Calculated properties

PET-OMat-S+D3(BJ) (machine-learned potential) gives rhombohedral Cs1 Cu3 K1 P2 Rb1 in R-3m, rhombohedral (periodic 2/2 multilayer) a shear modulus (Hill average) of 9.01 GPa, a Young's modulus (Hill average) of 24.30 GPa, an elastic constant C11 of 39.82 GPa, an elastic constant C12 of 13.95 GPa, an elastic constant C13 of 21.77 GPa and an elastic constant C33 of 53.17 GPa.
MACE-MPA-0 (machine-learned potential) predicts that tetragonal Fe1 Ta2 W1 in P4/mmm, tetragonal has a shear modulus (Hill average) of 99.10 GPa, a Young's modulus (Hill average) of 266.1 GPa, an elastic constant C11 of 464.1 GPa, an elastic constant C12 of 188.1 GPa, an elastic constant C13 of 194.8 GPa and an elastic constant C33 of 454.1 GPa.
DFT (PBEsol) predicts that monoclinic Eu2 F1 H1 Li2 Te2 in P21/m, monoclinic (periodic 2/2 multilayer) has a shear modulus (Hill average) of 26.66 GPa, a Young's modulus (Hill average) of 65.92 GPa, a largest spin moment on one atom of 6.740 μB, a Poisson's ratio (Hill average) of 0.236, a longitudinal speed of sound in a polycrystal of 3.555 km/s and a transverse speed of sound in a polycrystal of 2.089 km/s.
PET-OMAD-S (machine-learned potential) predicts that hexagonal Ba1 O2 Sr1 in P-6m2, hexagonal (periodic 1/1 multilayer) has a shear modulus (Hill average) of 36.71 GPa, a Young's modulus (Hill average) of 95.24 GPa, a Poisson's ratio (Hill average) of 0.297, a longitudinal speed of sound in a polycrystal of 4.675 km/s, a transverse speed of sound in a polycrystal of 2.511 km/s and an elastic Debye temperature of 316.6 K.
PET-OMat-S (machine-learned potential) gives cubic Cr4 Hf1 Ti1 in F-43m, cubic (periodic 1/1 multilayer) a shear modulus (Hill average) of 58.18 GPa, a Young's modulus (Hill average) of 158.7 GPa, a highest zone-centre vibration of the computed cell of 375.3 cm⁻¹, a Poisson's ratio (Hill average) of 0.364, a longitudinal speed of sound in a polycrystal of 5.658 km/s and a transverse speed of sound in a polycrystal of 2.616 km/s.
In the lab, SnO2 (P42/mnm) shows a shear modulus of 101.8 GPa (single crystal, average of measured elastic constants), a Young's modulus of 263 GPa (298 K), a C11 of 262 GPa (single crystal, ultrasonic pulse superposition), a C12 of 177.2 GPa (cassiterite (rutile structure), 298 K), a C13 of 156 GPa (single crystal, ultrasonic pulse superposition) and a C33 of 449 GPa (single crystal, ultrasonic pulse superposition). HSE06 hybrid DFT gives rutile SnO2 in P42/mnm a shear modulus (Hill average) of 100.4 GPa, a Young's modulus (Hill average) of 259.8 GPa, an elastic constant C11 of 257.4 GPa, an elastic constant C12 of 173.3 GPa, an elastic constant C13 of 154.3 GPa and an elastic constant C33 of 450.8 GPa.
PET-OMAD-S (machine-learned potential) predicts that orthorhombic Hf2 Ir1 Pd1 Si2 in Pmc21, orthorhombic (periodic 1/1 multilayer) has a shear modulus (Hill average) of 97.25 GPa, a Young's modulus (Hill average) of 248.2 GPa, a highest zone-centre vibration of the computed cell of 380.1 cm⁻¹, a Poisson's ratio (Hill average) of 0.276, a longitudinal speed of sound in a polycrystal of 4.991 km/s and a transverse speed of sound in a polycrystal of 2.775 km/s.
PET-OMat-S (machine-learned potential) predicts that orthorhombic Mg1 Ru1 Zn1 in Amm2, orthorhombic has a shear modulus (Hill average) of 44.45 GPa, a Young's modulus (Hill average) of 119.3 GPa, a highest zone-centre vibration of the computed cell of 308.2 cm⁻¹, a Poisson's ratio (Hill average) of 0.342, a longitudinal speed of sound in a polycrystal of 5.146 km/s and a transverse speed of sound in a polycrystal of 2.521 km/s.
PET-OMat-S (machine-learned potential) predicts that orthorhombic Co2 Cu1 Ga2 Ti1 in Amm2, orthorhombic has a shear modulus (Hill average) of 35.38 GPa, a Young's modulus (Hill average) of 97.68 GPa, a highest zone-centre vibration of the computed cell of 261.5 cm⁻¹, a Poisson's ratio (Hill average) of 0.380, a longitudinal speed of sound in a polycrystal of 4.819 km/s and a transverse speed of sound in a polycrystal of 2.117 km/s.
PET-OMat-S+D3(BJ) (machine-learned potential) gives Bi2Se2ICl in P3m1 (2 + 2 superlattice) a shear modulus (Hill average) of 12.30 GPa, a Young's modulus (Hill average) of 31.40 GPa and a Poisson's ratio (Hill average) of 0.276.
PET-OMat-S (machine-learned potential) predicts that orthorhombic Al4 Co6 Fe1 Ni1 in Pmmm, orthorhombic (periodic 1/1 multilayer) has a shear modulus (Hill average) of 91.21 GPa, a Young's modulus (Hill average) of 233.6 GPa, a Poisson's ratio (Hill average) of 0.280, a longitudinal speed of sound in a polycrystal of 6.564 km/s, a transverse speed of sound in a polycrystal of 3.626 km/s and an elastic Debye temperature of 533.1 K.
PET-OMat-S (machine-learned potential) gives FeCoC in P21212 (2 + 2 superlattice) a shear modulus (Hill average) of 90.58 GPa, a Young's modulus (Hill average) of 239.8 GPa, a Poisson's ratio (Hill average) of 0.324, a longitudinal speed of sound in a polycrystal of 6.788 km/s, a transverse speed of sound in a polycrystal of 3.464 km/s and an elastic Debye temperature of 549.5 K.